TaMoVCrC2 (P4mm), -2% uniaxial deformation along [110] / PBEsol (remark: without LO-TO splitting) / highest zone-center phonon frequency 705 cm-1
Be2Sn2PAs3 (C2), biaxially strained by -1.5% in the (001) plane / PET-OMAD-S (machine-learned potential) (remark: without LO-TO splitting) / highest zone-center phonon frequency 587 cm-1
Li3Sc3Ag3Al2Ga (Imm2), +1% equibiaxial strain in (001), other strain components zero / r²SCAN (remark: without LO-TO splitting) / highest zone-center phonon frequency 389 cm-1
HfZr4 (Immm), biaxially strained by -2% in the (010) plane / PBEsol (remark: without LO-TO splitting) / highest zone-center phonon frequency 173 cm-1
monoclinic Ga2S3 (Cc), -1.5% uniaxial strain along [010] / HSE06 (remark: without LO-TO splitting) / highest zone-center phonon frequency 411 cm-1; vs lab value: unstrained Ga2S3 (Cc): highest zone-centre phonon = 411 cm⁻¹ (powder, infrared spectroscopy)
TiPt2S2Se4 (P3m1), biaxially strained by -1.5% in the (0001) plane / r2SCAN+D3(BJ) (remark: without LO-TO splitting) / highest zone-center phonon frequency 346 cm-1
KNaAg2C4N4 (P2/m), at 8 gigapascals / PBEsol (remark: without LO-TO splitting) / highest zone-center phonon frequency 2185 cm-1
Ga4Al2P3As3 (P-4m2), +3% uniaxial deformation along [100] / r²SCAN (remark: without LO-TO splitting) / highest zone-center phonon frequency 431 cm-1
Zn2SeTe (R3m), +2% biaxial strain in the (0001) plane / PBEsol (remark: without LO-TO splitting) / highest zone-center phonon frequency 211 cm-1
BaNbAuAs2 (I-4m2) / PBEsol (remark: without LO-TO splitting) / highest zone-center phonon frequency 239 cm-1
CdZrPbO5 (P-1) / PBEsol (remark: without LO-TO splitting) / highest zone-center phonon frequency 678 cm-1
MgRuGa (Pmmm), +0.8% biaxial strain in the (100) plane / HISS (remark: without LO-TO splitting) / highest zone-center phonon frequency 304 cm-1
Hf6Nb2CrIn3 (Cmmm) / PET-OMat-S (machine-learned potential) (remark: without LO-TO splitting) / highest zone-center phonon frequency 188 cm-1
CuAgHgSiSeTe3 (P1), lattice fixed to that of NaAgHgSiSeTe3 / PET-OMAD-S (machine-learned potential) (remark: without LO-TO splitting) / highest zone-center phonon frequency 380 cm-1
Ba2FeAgO6 (Fm-3m) / r²SCAN (remark: not the ground state; without LO-TO splitting) / highest zone-center phonon frequency 546 cm-1
LaNi5Al2 (I4/mmm) / PET-OMat-S (machine-learned potential) (remark: without LO-TO splitting) / highest zone-center phonon frequency 375 cm-1
ZnSiPBi (I2_12_12_1) / PBEsol (remark: without LO-TO splitting) / highest zone-center phonon frequency 402 cm-1
La3AuS6 (P-1), biaxially strained by -3.6% in the (001) plane / PBEsol (remark: without LO-TO splitting) / highest zone-center phonon frequency 359 cm-1
Ba3P2O2Te6 (P-3m1) / PBEsol (remark: without LO-TO splitting) / highest zone-center phonon frequency 1040 cm-1
AgCuHgSnS4 (I-4), +1% biaxial strain in the (100) plane / PBEsol (remark: without LO-TO splitting) / highest zone-center phonon frequency 327 cm-1
hcp aluminium / r²SCAN (remark: without LO-TO splitting) / highest zone-center phonon frequency 338 cm-1
Sr2Co2GaGe (P4mm) / r²SCAN (remark: doubtful: it relaxed to a cell whose proportions differ from the given one's by over 8%; without LO-TO splitting) / highest zone-center phonon frequency 291 cm-1
AuInAg (R-3m) / PBEsol (remark: without LO-TO splitting) / highest zone-center phonon frequency 153 cm-1
Sr4CdSnP2As2 (Pm) / PBEsol (remark: without LO-TO splitting) / highest zone-center phonon frequency 325 cm-1